First-principles data

We ran DFT-PBEsol on tetragonal KCuC2 (P4/mmm) and found that its volume is 22 Å^3/atom. When KCuC2 (P42/mmc) is measured, the volume is 22.92 Å³/atom (diffraction).